Calculated properties

With rVV10, we obtain for orthorhombic C$_4$H$_{11}$NO$_2$Se (space group Pmn2$_1$) an atomic volume of 8.9 Å³ per atom.

With DFT (r2SCAN), we obtain for Al2PbZrO6 (space group R3) an atomic volume of 10.8 Å³ per atom.

Calculations on Li2ZnSnS4 (space group P-42c) with MACE-MPA-0 (machine-learned potential) yield an atomic volume of 21.7 Å³ per atom.

Calculations on NaAlGeSe4 (space group I-4) with PET-OMAD-S (machine-learned potential) yield an atomic volume of 26.6 Å³ per atom.

With r2SCAN+D3(BJ), we obtain for orthorhombic LuSe$_5$ (space group Cmcm) an atomic volume of 26.7 Å³ per atom.

With PBEsol+U, we obtain for cubic TiCaF$_6$ (space group Fm-3m) an atomic volume of 17.5 Å³ per atom. Experimentally, TiCaF6 (R-3m) has a volume of 16.99 Å³/atom (diffraction).

With DFT (r2SCAN), we obtain for NbC (space group Immm) an atomic volume of 11.3 Å³ per atom. Measurements on NbC (Fm-3m) find a volume of 11.16 Å³/atom (diffraction).

Calculations on tetragonal TaTiO$_4$ (space group I-4m2) with DFT (r2SCAN) yield an atomic volume of 12.6 Å³ per atom.

Calculations on C5H4As2O3Se2 (space group P-1) (at 2 GPa) with HSE06+D3 yield an atomic volume of 13.9 Å³ per atom.

With PET-MAD-S 1.6 (machine-learned potential), we obtain for monoclinic Hg$_4$CdSe$_2$Te$_3$ (space group C2/m) (at 1.5 GPa) an atomic volume of 25.9 Å³ per atom.

With DFT-PBEsol, we obtain for tetragonal Ta$_2$O$_5$ (space group I4/mmm) an atomic volume of 14.1 Å³ per atom. Experiment gives Ta2O5 (Pmmm) a volume of 12.73 Å³/atom (diffraction).

With DFT-PBEsol, we obtain for tetragonal yttrium manganese aluminum germanide (Y2MnAl4Ge2) (space group I4/mmm) an atomic volume of 18.4 Å³ per atom.